Q: What does DD-r2SCANH give for AsNO (Cc) (on the lattice of PNO)?
A: The theoretical energy band gap is 5.36 eV.

Q: What does EAM (force field) give for W3Co3Pt2 (Pmm2, #25)?
A: The volume per atom is 14.9 Å3/atom.

Task: estimate the PBEsol result for Ti3NbMo4 (P4/mmm, #123).
Answer: volume per atom 15.5 Å3/atom

Q: What does HSE06+D3 give for C6Cl2N2S4 (P21/c, #14)?
A: The theoretical energy band gap is 1.48 eV.

In experiments on ZnS0.5Te0.5 (alloy), the band gap is 2.36 eV.
Task: estimate the GW (G0W0@HSE06) result for Zn2STe (I-42d, #122).
Answer: theoretical energy band gap 2.99 eV

Q: What does PBEsol give for Ni5Si (P-62m) (+1.5% uniaxial strain along [11-20])?
A: The volume per atom is 10.4 Å3/atom.

Q: What does r2SCAN give for Nb2Os3Sn2 (R3m, #160) (under uniaxial strain of -2% in the [0001] direction)?
A: The strain averaged over the two transverse directions is 0.567 %.

In the lab, unstrained V2O5 (orthorhombic layered (Pmmn)) shows an optical gap of 2.38 eV (optical reflectance).
Q: What does rev-vdW-DF2 give for β-V2O5 (P21/m) (+3% uniaxial strain along [010])?
A: The theoretical energy band gap is 1.29 eV.

Task: estimate the evGW0@r2SCAN result for C15H10O2 (P-1, #2) (at 2 GPa).
Answer: theoretical minimum direct energy gap 3.408 eV

Task: estimate the optB88-vdW result for TiMo4Ge3 (I4/mmm, #139) (lattice parameters set to TiRu4Ge3 values).
Answer: mean density of states in a window of roughly ±0.2 eV centred on EF 0.913 states/eV per atom

Task: estimate the r2SCAN result for FeCoRuGe (P3m1) (P3m1 order with 33% unlike pairs).
Answer: mean density of states in a window of roughly ±0.4 eV centred on EF 0.317 states/eV per atom, spin polarization near the Fermi level 54.67 % and largest atomic spin magnetic moment 3.200 μB

As measured, TiS2 (C6, P-3m1) has an electron mass of 1.5 m_e (single crystal, 9e+20 carriers per cm³, 298 K, n-type, Ti-rich).
Q: What does r2SCAN+rVV10 give for TiS2 (P63mc) (remark: doubtful: the gap is so narrow that the bands may be inverted)?
A: The electron effective mass is 0.80 mₑ.

Q: What does optPBE-vdW give for ZrIrAl (P-62m, #189)?
A: The mean density of states in a window of roughly ±0.2 eV centred on EF is 0.565 states/eV per atom.

Q: What does HSE06 give for PbHfS3 (R3c, #161)?
A: The electron effective mass is 0.42 mₑ.

Q: What does LDA give for In2SnAs (P63/mmc, #194)?
A: The mean density of states in a window of roughly ±0.2 eV centred on EF is 0.436 states/eV per atom.

Q: What does PBEsol+DMFT give for FeIr4 (C2/m) (-1% biaxial strain in the (001) plane)?
A: The largest long-lived d-shell local moment in the paramagnetic state is 1.170 μB, the maximum short-time (τ = 0) d-shell moment is 2.139 μB and the quasiparticle mass enhancement factor m*/mb is 1.666.